Calculated properties

With PBEsol, we obtain for InGa2PBi2 (space group I-4m2) ((001)-plane biaxial strain: +3%) a cell volume per atom of 30 Å³/atom.

Calculations on NiSe (space group Fm-3m) with LDA yield a cell volume per atom of 14 Å³/atom. In experiments on NiSe (P63/mmc), the volume is 15.51 Å³/atom (diffraction).

With MACE-MPA-0 (machine-learned potential), we obtain for Ag3Cu3Sn2 (space group Pmm2) (+1% biaxial strain in the (001) plane) a cell volume per atom of 17 Å³/atom.

Calculations on SnO2 (tin dioxide) (space group P6222) with vdW-DF-cx yield a cell volume per atom of 23 Å³/atom. Measurements on SnO2 (P42/mnm) find a volume of 11.92 Å³/atom (diffraction).

Calculations on B7N4P3 (space group R3m) with PBEsol yield a cell volume per atom of 8 Å³/atom.

Calculations on ordered Hf0.25Zr0.75O2 (space group C2/m) with LDA yield a cell volume per atom of 10 Å³/atom.

With PBE, we obtain for TiNbCN (space group P4/mmm) a cell volume per atom of 10 Å³/atom.

With r2SCAN, we obtain for A15 V3Ge (space group Pm-3n) ((001)-plane biaxial strain: -3%) a cell volume per atom of 13 Å³/atom. In the lab, unstrained V3Ge (Pm-3n) shows a volume of 13.65 Å³/atom (diffraction).

With r²SCAN+D4, we obtain for LaHg2 (space group P6/mmm) a cell volume per atom of 26 Å³/atom. In the lab, LaHg2 (P6/mmm) shows a volume of 25.83 Å³/atom (diffraction).

Calculations on gamma′-trinickel aluminide with PBE yield a cell volume per atom of 11 Å³/atom.

With LDA, we obtain for Ba2ZrSnO6 (space group Fm-3m) a cell volume per atom of 14 Å³/atom.

With PBEsol, we obtain for Ni2AuAlSb2 (space group R3m) ((0001)-plane biaxial strain: -3.6%) a cell volume per atom of 17 Å³/atom.

With PET-OMat-S (machine-learned potential), we obtain for CoMoRuAu (space group F-43m) (at a pressure of 2 GPa) a cell volume per atom of 15 Å³/atom.

Calculations on ordered Ga2.5Al0.5N2P (space group P3m1) ((0001)-plane biaxial strain: -4.5%) with PBE yield a cell volume per atom of 13 Å³/atom.

Calculations on Cd4Se3Te (space group P3m1) with LDA yield a cell volume per atom of 29 Å³/atom.

With r2SCAN, we obtain for Ta5TiC6 (space group C2/m) ((001)-plane biaxial strain: +3%) a cell volume per atom of 11 Å³/atom.